Computed values

formula; space group; theory; result; expt.
ordered Hg₀.₂₅Cd₀.₇₅Te; I4̄2m; HSE06 hybrid DFT; theoretical VBM–CBM gap 1.08 eV; Hg0.25Cd0.75Te (alloy, F-43m): optical gap 1.15 eV (film, electrodeposited as x = 0.72, annealed at 300 C with Hg loss, optical absorption)
SrSi₂B₂O₈; Pnma; r2SCAN meta-GGA; mean atomic volume 11.1 Å3/atom; volume 11.08 Å³/atom (diffraction)
AgGaGeS4; I-4; r2SCAN meta-GGA; formation energy from the elements -0.54 eV/atom; -
BaZnIn; Pnma; r2SCAN meta-GGA; mean atomic volume 29.0 Å3/atom; -